[DFT (PBE)] Hf₂TiCrN₄ (space group P2/m, monoclinic), (100) plane strained biaxially by +1.5%: DOS within ~0.2 eV of EF = 0.438 states/eV per atom, spin polarization near EF = -8.50 %, largest atomic spin magnetic moment = 1.636 Bohr magnetons, E_strain = 7.102 meV atom⁻¹, half-trace of the in-plane stress tensor (compression negative) = 7.178 GPa
[DFT (PBEsol)] LaMnSi₂ (space group Cmcm, orthorhombic), (100) plane strained biaxially by -3%: DOS within ~0.2 eV of EF = 0.477 states/eV per atom, spin polarization near EF = -25.31 %, largest atomic spin magnetic moment = 1.751 Bohr magnetons, half-trace of the in-plane stress tensor (compression negative) = -6.463 GPa [experiment: unstrained LaMnSi2 (Cmcm): ordered moment 2.07 μB (for Mn, 2 K, neutron powder diffraction)]